PbSiC2 (R3m, no. 160) was studied in GW (G0W0 from PBE), where its calculated minimum direct energy gap equals 1.518 eV. Within DFT-r2SCAN, high quartz (silica) (+1% biaxial strain in the (10-10) plane) is found to have an atomic volume of 13.8 Å^3/atom. As measured, unstrained SiO2 (P6222) has a volume of 13.23 Å³/atom (diffraction). TiLuSc2O6 (R32) was studied in DFT-PBE, where its atomic volume equals 12.4 Å^3/atom. Within DFT-PBEsol, ZrWO5 (I4mm, no. 107) is found to have an atomic volume of 19.5 Å^3/atom. Within DFT-r2SCAN, W3GaN (Pm-3m, no. 221) (remark: doubtful: it includes the strain energy of another functional's geometry) is found to have a formation enthalpy of 0.15 eV per atom. Within DFT-PBE, Mg2PCl (R3m, no. 160) (+2.4% biaxial strain in the (0001) plane) is found to have a cell length a of 4.353 Å, a c of 19.42 Å, a crystal density of 1.798 g/cm3, an average nearest-neighbor distance ⟨dNN⟩ of 2.499 Å, a minimum first-shell distance around P of 2.391 Å and a maximum distance from P to its first-shell neighbors of 2.525 Å. Within DFT-PBEsol, Ru3HgC (Pm-3m, no. 221) (-3% uniaxial strain along [110]) is found to have a mean density of states in a window of roughly ±0.2 eV centred on EF of 1.319 states/eV per atom, an energy difference ΔE with respect to the unstrained lattice of 12.01 meV/atom and a σ (uniaxial, tension positive) of -9.861 GPa. Within MACE-MPA-0 (machine-learned potential), praseodymium(III) oxide (P6/mmm, no. 191) is found to have a ΔE (vs. P-3m1 phase) of 164.7 meV/atom. Li4WO4 (I4/m, no. 87) was studied in MACE-MPA-0 (machine-learned potential) (remark: doubtful: it relaxed to a cell whose proportions differ from the given one's by over 8%), where its bulk modulus B0 equals 77 GPa. Within DFT-PBEsol, C40 molybdenum disilicide is found to have a formation enthalpy of -0.58 eV per atom. When MoSi2 (I4/mmm) is measured, the formation enthalpy is -132 kJ/mol. Ga4TeSeS2 (P3m1, no. 156) (-2% uniaxial strain along [1-100]) was studied in optB88-vdW, where its energy difference ΔE with respect to the unstrained lattice equals 2.377 meV/atom and its σ (uniaxial, tension positive) equals -1.586 GPa. Co3PtPd8Ni4 (R3m, no. 160) (at 16 GPa) was studied in DFT-PBEsol, where its net spin moment equals 0.67 Bohr magnetons per atom. Within SevenNet-0 (machine-learned potential), Mg2PtGa (F-43m, no. 216) is found to have an atomic volume of 16.4 Å^3/atom. Within SCAN, Co2Ni2SiGe (Pm, no. 6) (remark: doubtful: it includes the strain energy of another functional's geometry) is found to have a formation enthalpy of -0.32 eV per atom. Zn2Hg2Se3Te (Pm, no. 6) (at 6 GPa) was studied in Stillinger-Weber (force field), where its atomic volume equals 24.3 Å^3/atom. Ga2TeSe (P3m1, no. 156) (at 4 GPa) was studied in r2SCAN+D3(BJ), where its relative volume variation equals -9.706 %. Ru4GeP (P4mm, no. 99) was studied in PET-OMat-S (machine-learned potential) (remark: without LO-TO splitting), where its ω_max(Γ) equals 423 cm-1. A sheet of ZrSn3S8 (+0.75% uniaxial strain in its plane, at right angles to a shortest lattice vector) was studied in DFT-PBE, where its average electron effective mass equals 0.38 mₑ. Within revTPSS, ZrGeTiSiO8 (I-4m2) (at 10 GPa) is found to have an average electron effective mass of 0.40 mₑ. Within PET-OMat-S (machine-learned potential), TiWNiCu (P4mm, no. 99) is found to have an atomic volume of 13.7 Å^3/atom. Within DFT-PBEsol, a nanosheet of InGaSe2 (+1.5% biaxial strain in its plane) is found to have an energy difference ΔE with respect to the unstrained lattice of 3.117 meV/atom and an avg. in-plane σ2D (tension > 0) of 1.132 N/m. Ni4CdGe (P-6m2, no. 187) was studied in PET-OMat-S (machine-learned potential) (remark: without LO-TO splitting), where its ω_max(Γ) equals 286 cm-1. LuCuSn (P63mc, no. 186) was studied in DFT-PBE, where its atomic volume equals 21.2 Å^3/atom. Ga5PAs4 (R3m, no. 160) (+0.5% biaxial strain in the (0001) plane) was studied in DFT-PBEsol, where its atomic volume equals 22.3 Å^3/atom. rock-salt lithium hydride (+1.6% uniaxial strain along [111], other dimensions held) was studied in PBEsol+D3(BJ), where its lowest q = 0 optical phonon frequency ν_opt (minus sign if imaginary) equals 682.9 cm-1, its average ε∞ equals 4.836, its static refractive index n(0) averaged over directions equals 2.199 and its Δn (ne − no) equals -0.001. As measured, unstrained LiH (Fm-3m) has an electronic permittivity of 3.61 and a refractive index of 1.9847 (at 589.2 nm, 298 K, prism refraction). Fe5CoNi4 (C2/m, no. 12) (+4.5% shear strain between [010] and [001]) was studied in DFT-PBE, where its average nearest-neighbor distance ⟨dNN⟩ equals 2.474 Å, its minimum first-shell distance around Co equals 2.477 Å and its maximum distance from Co to its first-shell neighbors equals 2.607 Å. Within PET-OMAD-S (machine-learned potential), Al3P2As (I-4m2, no. 119) is found to have a formation enthalpy of -0.52 eV per atom. HfZrNb2N4 (Pmm2) (+1% biaxial strain in the (001) plane) was studied in DFT-r2SCAN, where its cell length a equals 3.093 Å, its length of lattice vector b equals 5.570 Å, its c equals 5.278 Å, its crystal density equals 9.341 g/cm3, its average nearest-neighbor distance ⟨dNN⟩ equals 2.239 Å and its minimum first-shell distance around Nb equals 2.245 Å. Within DFT (LDA), alpha-AgF2 (Pbca) is found to have a calculated band gap of 0.00 eV. When it is measured, the band gap is 2.2 eV (alpha-AgF2, ceramic, spectroscopic ellipsometry). ZnSiSb2 (P3m1) was studied in SCAN, where its calculated band gap equals 0.00 eV. Within DFT-PBEsol, NaLiNb2O6 (R3, no. 146) (-2% biaxial strain in the (0001) plane) is found to have a cell length a of 5.229 Å, a c of 13.98 Å, a crystal density of 4.691 g/cm3, an average nearest-neighbor distance ⟨dNN⟩ of 1.942 Å, a minimum first-shell distance around Na of 2.238 Å and a maximum distance from Na to its first-shell neighbors of 2.469 Å. Within DFT-PBE, a sheet of Nb2MoWS8 is found to have an ionization energy of 5.86 eV.